Computed values

compound; space group; system; experiment; method; remark; result
WC-type NbN; -; neutral interstitial B atom (Bᵢ), calculated in a cell of 36 atoms; -; PBEsol; doubtful; DOS within ~0.4 eV of E_F 0.197 states/eV per atom
C4 Ru1 Sc3; Immm, orthorhombic; (100)-oriented surface, 4.9 Å thick layer; -; PBEsol; -; electron work function 3.62 eV
Co1 Fe3 Ni1 Pd1; Cm, monoclinic; (010)-oriented surface, 3.6 Å thick layer; -; PBEsol; -; "DOS within ~0.2 eV of E_F 1.203 states/eV per atom; spin polarization near E_F -70.69 %; maximum spin magnetic moment on a single atom 2.921 Bohr magnetons"
Co1 Ir1; R3̄m, rhombohedral; (112̄0)-oriented surface, 4.0 Å thick layer; -; PBE; not the ground state; "average nearest-neighbour interatomic distance 2.447 angstrom; vertical distance between the film's topmost and bottommost nuclei 2.470 angstrom; shortest interatomic contact 2.331 angstrom"
cubic BaCl2; Fm-3m; (111) surface, 4.3 Å film; -; r2SCAN; -; ionisation energy 7.35 eV
Sn; Fm3̄m, cubic; (111)-oriented surface, 13.9 Å thick layer; Sn (I41/amd): work function 4.42 eV; r2SCAN; -; electron work function 3.96 eV
Ge4 S2 Se1 Te1; Pm, monoclinic; neutral Ge vacancy (VGe) (site 1 of 4), 32-atom cell, chemical potentials of the pure elements; -; LDA; doubtful: it includes the strain energy of another functional's geometry; energy of formation 1.30 eV
Mo4GaS8; F-43m; -; -; vdW-DF; -; maximum spin magnetic moment on a single atom 0.183 Bohr magnetons
rock-salt PbSe; -; (110)-oriented surface, 6.5 Å thick layer; -; PBEsol; doubtful: it includes the strain energy of another functional's geometry; γ_surf 0.61 J m⁻²
GeSiO3; R-3; sheet, 1 layer; -; LDA; -; hole effective mass m_h* harmonically averaged over directions 1.614 m0
Hf1 N2 Ti1; P6̄m2, hexagonal; -; -; PBEsol; -; "lattice constant a 3.030 angstrom; unit-cell edge length c 5.224 angstrom; calculated density 10.17 g cm⁻³; average nearest-neighbour interatomic distance 2.168 angstrom; shortest interatomic contact 2.152 angstrom"
zinc-blende GaP; F4̄3m, cubic; (110)-oriented surface, 9.6 Å thick layer; surface energy 1.9 J/m² (zinc-blende, (110) face); PBE+D3; doubtful: it includes the strain energy of another functional's geometry; γ_surf 0.97 J m⁻²
Li2AgP; P63/mmc; (0001) surface, 15.3 Å film; -; PBE; -; γ_surf 0.45 J m⁻²
Mo1 O5 V1; P4/n, tetragonal; free-standing 2D crystal, 2L; -; r2SCAN+D3(BJ); -; energy of cleavage 0.73 J m⁻²
Ge1 Hg4 Se8 Ti1; C2, monoclinic; -; -; LDA; -; "calculated maximum gap around the Fermi energy 0.618 eV; calculated occupied-unoccupied gap 0.618 eV"
CsCl-type RuAl; -; neutral Ru-on-Al antisite (RuAl), 32-atom supercell, Al-rich conditions; -; r2SCAN; -; energy of formation 3.98 eV